DFT results

LDA run on Ge3MoSi3W2 (space group I4mm, #107) (remark: doubtful: it includes the strain energy of another functional's geometry) finished: formation energy from the elements = -0.27 eV atom⁻¹
r2SCAN run on Li-Y-Cu compound LiYCu4 (space group F-43m, #216) (remark: doubtful: it includes the strain energy of another functional's geometry) finished: formation energy from the elements = -0.19 eV atom⁻¹
PBE+D3(BJ) run on bismuth telluride (space group R-3m, #166) finished: elastic modulus C33 = 50.51 GPa, elastic modulus C44 = 35.44 GPa, Poisson's ratio νH in the Hill approximation = 0.245; vs measured: C33 47.7 GPa (280 K, ultrasound), C44 25 GPa (Brillouin scattering near the c axis)
PBEsol run on lead hafnium zirconium oxide (Pb2HfZrO6) (space group P4mm, #99), -0.8% biaxial strain in the (110) plane finished: E_strain = 1.873 meV atom⁻¹, mean in-plane stress (negative in compression) = -2.425 GPa